Measurements on CdV2O6 (C2/m) find a volume of 12.01 Å³/atom (diffraction). Calculations on cadmium metavanadate (space group C2/m, no. 12) with HSE06 yield a volume of 14.4 Å³/atom.
Calculations on Ag2HgGeS4 (space group Pc, no. 7) with r2SCAN+rVV10 yield a shear modulus of 14 GPa and a Young's modulus of 38 GPa.
In the lab, CsTmCdTe3 (Cmcm) shows a band gap of 2.01 eV (orthorhombic). With GW (G0W0@r2SCAN), we obtain for CsTmCdTe3 (space group Cmcm, no. 63) (start: r²SCAN) (remark: 4f levels left out) a calculated band gap of 2.89 eV.
With r2SCAN+rVV10, we obtain for AgCuCdSiSe4 (space group I-4, no. 82) a volume of 23.6 Å³/atom.
With r2SCAN, we obtain for the (321) surface of Fe11Si5 (space group Pm-3m) a surface energy of 2.11 J/m2.
Calculations on LaPd4In2 (space group I4/mmm, no. 139) with r2SCAN yield a volume of 19.3 Å³/atom.
With r2SCAN, we obtain for VFe14Al (space group Pm-3m, no. 221) a volume of 11.8 Å³/atom.
Calculations on TaPd6Zn (space group P4/mmm) with r2SCAN yield a density of 12.34 g/cm³, an energy above competing phases of -34 meV/atom, a cohesive energy of 4.74 eV/atom and a states at Fermi level of 0.35 per eV per atom.
With HSE06, we obtain for Hf7WO16 (space group P1, no. 1) a calculated band gap of 2.96 eV.
With r2SCAN, we obtain for Sc5Cu2 (space group I4/mmm) a bulk modulus of 70 GPa.
With r2SCAN, we obtain for PdBe2 (space group Fddd, no. 70) a shear modulus of 77 GPa and a Young's modulus of 200 GPa.
With r2SCAN, we obtain for Mg2CdO3 (10-12) (space group P-3m1, no. 164) an ionization energy of 5.26 eV.
Calculations on Mo3N2 (150) (space group Immm, no. 71) with r2SCAN yield a work function of 3.85 eV.
With r2SCAN, we obtain for ReSbO6 (space group R-3, no. 148) a density of 6.89 g/cm³, an energy above competing phases of 45 meV/atom and a cohesive energy of 4.89 eV/atom.
Calculations on the (101) surface of Ca2LaSnN (space group P4/mmm) with r2SCAN+rVV10 yield a surface energy of 1.14 J/m2.
Calculations on BaSrLuBiO6 (space group Pc, no. 7) with G0W0@r2SCAN, before the exciton yield a calculated band gap by G0W0, before the exciton of 3.61 eV.